ZnBeTe2 (space group I-42d)
functional: DD-RSH-CAM with spin-orbit coupling
calculated energy by which the lowest direct gap exceeds the band gap with the DD-RSH-CAM functional: 0.00 eV

Sc₃Rh₂In₃ (space group P6̄2m, hexagonal)
functional: r²SCAN
elongation of the crystal's equilibrium form: 1
equilibrium crystal shape (ECS) flatness: 1.05
fractional area of the dominant set of symmetry-equivalent faces on the Wulff polyhedron: 58 %
area-weighted mean surface energy from the Wulff construction: 1.22 J/m²
E_f of a 5 nm nanoparticle: -0.567 eV per atom
Wulff crystal sphericity: 0.95

Ta2Rh5Ge (space group Pbam)
functional: r²SCAN
average volume per atom: 14.6 A^3/atom

Be2Ge2As3P (space group C2)
functional: r2SCAN+rVV10
calculated density: 4.58 g/cm^3
energy relative to competing phases: 3 meV atom⁻¹
energy of cohesion: 3.84 eV per atom

YBiTe₃ (space group P2₁/m, monoclinic)
functional: G0W0 from r2SCAN (with r2SCAN's spin-orbit coupling added)
calculated lowest direct energy gap at the G0W0 level including spin–orbit interaction: 1.42 eV
smallest vertical gap minus band gap by single-shot GW including spin-orbit effects: 0.17 eV

Zr₃Te₂S₄ (space group P3̄m1, trigonal)
functional: HSE06+D3
calculated energy band gap: 0.00 eV

(010)-oriented Y₂IrGa₃ surface (space group Pmc2₁, orthorhombic)
functional: r2SCAN+rVV10
electron work function: 3.44 eV

MgAl2S4 (space group Pnma)
functional: HSE06
calculated direct band gap: 4.07 eV
observed: optical gap 4.33 eV (at 13 K, by optical absorption, on a single crystal)

TaNiB₂ (space group Pnma, orthorhombic)
functional: r2SCAN+rVV10
net magnetic moment μ: 0.00 μB/atom

(221)-oriented Nb₃Ir surface (space group Pm3̄n, cubic)
functional: r²SCAN
electron work function: 3.83 eV

L12 Cu₃Al
functional: revTPSS
calculated density: 7.57 g/cm^3
density of states at the Fermi energy: 0.30 per eV per atom

(101̄1)-oriented CaIn₂P₂ surface (space group P6₃/mmc, hexagonal)
functional: r²SCAN
remark: may be polar
surface formation energy: 0.85 J/m²

CaCuSi₃ (space group Cmmm, orthorhombic)
functional: r²SCAN
ΔEf: -0.28 eV per atom

Ga2ZrI6 (space group R-3), (10-14) surface
functional: r2SCAN+D4
surface formation energy: 0.14 J/m²

CdGa₄Sb₄S (space group I4̄, tetragonal)
functional: r²SCAN
remark: no self-trapped carrier was found
energy gain upon hole self-trapping: 0.00 eV

Li₉Mg₃Zn₂ (space group Immm, orthorhombic)
functional: r2SCAN+rVV10
calculated energy band gap: 0.00 eV

BiZr2O2 (space group I4/mmm)
functional: r2SCAN+rVV10
ΔEf: -2.43 eV per atom

Ca₃Ni₃(AsO₄)₄ (space group P2₁/c, monoclinic)
functional: r2SCAN+U
calculated density: 4.12 g/cm^3
energy relative to competing phases: 31 meV atom⁻¹

Sr₂P₂O₇ (space group P1̄, triclinic)
functional: HSE06
ΔEf: -2.90 eV per atom

(010)-oriented AgS₂ surface (space group P2₁/c, monoclinic)
functional: r²SCAN
remark: on (010), next to Ag and S
energy of dissociatively adsorbed H₂ with adjacent fragments, using the r²SCAN functional: 0.53 eV

NbNiGe (space group Pnma)
functional: r²SCAN
bulk elastic modulus: 204 GPa

Rh₇Ge (space group Fm3̄m, cubic)
functional: r²SCAN
ΔE for the lowest-energy site swap of two unlike atoms: 0.50 eV

(145̄0)-oriented Hf₃Rh₄ surface (space group R3̄, rhombohedral)
functional: r²SCAN
electron work function: 4.40 eV

Pb₅Zr₄TiO₁₅ (space group Cm, monoclinic), yttrium substitutional on zirconium (Y_Zr)
functional: r2SCAN, against HSE06's band edges
depth of the donor charge transition level from the CBM: 3.36 eV
EA − EV: 0.64 eV
energy separation between the deepest defect level and the nearest band edge: 0.64 eV

CuIn2AsTe2 (space group I-4m2)
functional: r2SCAN+rVV10
calculated energy band gap: 0.13 eV

body-centered cubic Mg
functional: r²SCAN
ΔEf: 0.03 eV per atom

K₂CaH₄ (space group I4/mmm, tetragonal), gap: HSE06, wavelength: 589, thickness: 500
functional: r2SCAN with independent particles and HSE06's gap
polarization anisotropy of the absorption onset: 0.01 eV
abs. coeff. (589 nm): 0.00 per μm
theoretical maximum solar cell efficiency for a film 500 nm thick: 0.0 %
ε∞ (IPA): 2.62
νd: 20.3

ScCo₃C (space group Pm3̄m, cubic)
functional: r²SCAN
calculated density: 6.90 g/cm^3
energy relative to competing phases: 85 meV atom⁻¹
energy of cohesion: 5.32 eV per atom
density of states at the Fermi energy: 0.45 per eV per atom

BaGd₂Si₃O₁₀ (space group P2₁/m, monoclinic)
functional: r²SCAN
ΔEf: -3.39 eV per atom

Ag2CdGeSe4 (space group I-4), (110) surface
functional: r²SCAN
remark: perhaps lowered by a distortion
surface formation energy: 0.40 J/m²

Ca₂CuO₂Cl₂ (space group I4/mmm, tetragonal)
functional: r²SCAN
calculated direct band gap: 1.24 eV

AgFe(SeO₃)₂ (space group Pna2₁, orthorhombic), neutral iron vacancy defect (v_Fe)
functional: r2SCAN+U
vacancy-induced Δμ_tot: 4 μ_B